First-principles data

Ca3La2Ag3ScF18 (P3, no. 143) was studied in PBE0, where its mean atomic volume equals 13.4 A^3/atom.

Within r²SCAN+rVV10, Sc4InS6 (Cmcm, no. 63) is found to have an elongation of the Wulff shape of 1.03, an equilibrium crystal shape (ECS) flatness of 1.132, a fraction of the Wulff shape covered by the predominant {hkl} family of 29 %, a Wulff-shape surface energy Σγ_hkl A_hkl/ΣA_hkl of 0.65 J m⁻², an energy of formation for a particle 5 nanometres in size of -1.797 eV atom⁻¹ and a sphericity of the Wulff shape of 0.89.

the (112) Pr2Co2Al surface (Immm, no. 71) was studied in DFT (r2SCAN), where its surface energy σ equals 1.06 J m⁻².

Within r²SCAN+U, neutral V_{O} in CaCoSi2O6 (C2/c, no. 15) (under oxygen-rich conditions) is found to have a ΔEf of 5.90 eV.

Within DFT (r2SCAN), the (01-12) surface of GaSnO2 (R-3m) (remark: on (01−12), with the saddle 0.15 eV below the gas) is found to have an Ea(NH3(g) dissociative adsorption, r2SCAN) of 0.00 eV.

Within r²SCAN+rVV10, Ca2AuN (Cmcm, no. 63) is found to have a volumetric mass density of 6.25 g cm⁻³, an energy relative to competing phases of -41 meV per atom, a cohesive energy per atom of 4.19 eV atom⁻¹ and a N(EF) of 0.08 per eV per atom.

Within DFT (r2SCAN), He_{i} in Zr6In2N (Fm-3m, no. 225) (remark: in a cell of 18 atoms) is found to have a single-atom helium binding energy in the host of -2.53 eV and a volume change on inserting one He atom of 7.5 Å3.

Within r²SCAN+rVV10, Rb2Zr3Te6 (C2/m) is found to have a formation energy from the elements of -1.17 eV atom⁻¹.

Within DFT (r2SCAN), Li3Pu2Rh4 (I4/mmm, no. 139) is found to have a mean atomic volume of 16.3 A^3/atom.

Within DFT (r2SCAN), the (01-11) surface of Fe5Si (P-3m1) is found to have a surface energy σ of 2.42 J m⁻².

rhombohedral Sb2Se3 (R-3m) was studied in r²SCAN+D4, where its magnetic moment per atom equals 0.00 μ_B/atom.

Na4TeO5 (P-1, no. 2) was studied in the study of doping limits (r²SCAN+rVV10, against HSE06's band edges), where its n-type pinning energy below the CBM equals -0.47 eV and its EF − EV at the p-type doping limit equals 0.74 eV.

Within DFT-PBEsol, NbNiGe (Pnma, no. 62) is found to have a volumetric mass density of 8.91 g cm⁻³, an energy relative to competing phases of -101 meV per atom and a N(EF) of 0.59 per eV per atom.

Tl_{Mg} in ordered Mg0.8Cd0.2Te (P3m1, no. 156) was studied in r²SCAN+rVV10, against HSE06's band edges, where its acceptor level above the VBM equals 1.59 eV.

TbBiO2Cl2 (P4/nmm, no. 129) was studied in r²SCAN+rVV10, where its mean atomic volume equals 17.6 A^3/atom.

the (001) Hf3CuGa3 surface (C2/m, no. 12) was studied in DFT (r2SCAN), where its E_vac − EF equals 4.61 eV.

Within DFT (r2SCAN), the (110) Hf2Pd3Zn surface (P4mm, no. 99) (remark: on (110), with the saddle 0.76 eV below the gas) is found to have an Ea(H2S(g) dissociative adsorption, r2SCAN) of 0.00 eV.

Within DFT (r2SCAN), Y3InO6 (Ia-3) is found to have a computed Eg^dir of 3.06 eV. In experiments on Y1.5In0.5O3 (alloy, Ia-3), the band gap is 4.7 eV (film, UV-vis transmission).

inverse trirutile Cr2WO6 (face: (0 0 1)) was studied in r²SCAN, with faces that a learned potential relaxed and DFT didn't, where its formation energy of a 5 nm nanoparticle from MLIP-relaxed slabs (no DFT relaxation) equals -2.259 eV atom⁻¹.

O_{i} in Hf2AlN MAX phase was studied in DFT (r2SCAN), where its single-atom oxygen binding energy in the host equals 4.30 eV, its volume change on inserting one O atom equals 2.3 Å3 and its ΔM_tot of the cell on adding one O atom equals 0.00 μ_B.

beta-LiGaO2 was studied in r²SCAN+rVV10, where its shear modulus equals 50 GPa and its Young's modulus E equals 128 GPa.

Ca2Pt2Si (Fdd2, no. 43) was studied in DFT (r2SCAN), where its mean atomic volume equals 20.9 A^3/atom.

Within DFT (r2SCAN), Nd4NiGa18 (I4/mmm, no. 139) (remark: 4f moments left out) is found to have a magnetic moment per atom of 0.00 μ_B/atom.

the (20-21) Ta3AsTe3 surface (P63/m, no. 176) was studied in r²SCAN+rVV10, where its surface energy σ equals 1.02 J m⁻².

Within DFT (r2SCAN), antiferroelectric PbZrO3 is found to have a mean atomic volume of 14.4 A^3/atom. Experiment gives it a volume of 14.27 Å³/atom (100 K, diffraction).

Cs2NaGaP2 (Ibam) was studied in DFT (r2SCAN), where its mean atomic volume equals 29.5 A^3/atom.

C_{i} in protoenstatite (MgSiO3) was studied in the study of a defect (r²SCAN, against HSE06's band edges), where its mid-gap defect formation energy in the most favourable chemical-potential limit equals 5.81 eV and its interstitial E_f at EF = Eg/2 (elemental chemical potential) equals 5.81 eV.

the (201) orthorhombic CaZrO3 surface (Pnma, no. 62) was studied in DFT (r2SCAN), where its surface energy σ equals 1.57 J m⁻².

Within DFT (r2SCAN), the (112) ErMnGe surface (Pnma, no. 62) is found to have an E_vac − EF of 3.76 eV.

CaMn2Sb2 (P-3m1, no. 164) was studied in r²SCAN+rVV10, where its maximum atomic magnetic moment μ_max equals 4.22 μ_B and its magnetization equals 0.00 T. Experimentally, it has an ordered moment of 3.4 μB (for Mn, neutron diffraction).

the (10-10) ScZrSn surface (P63/mmc, no. 194) was studied in DFT (r2SCAN), where its E_vac − EF equals 3.64 eV.

Within DFT (r2SCAN), Nd2Mn4Ir13 (R3m, no. 160) is found to have a bulk modulus of 226 GPa.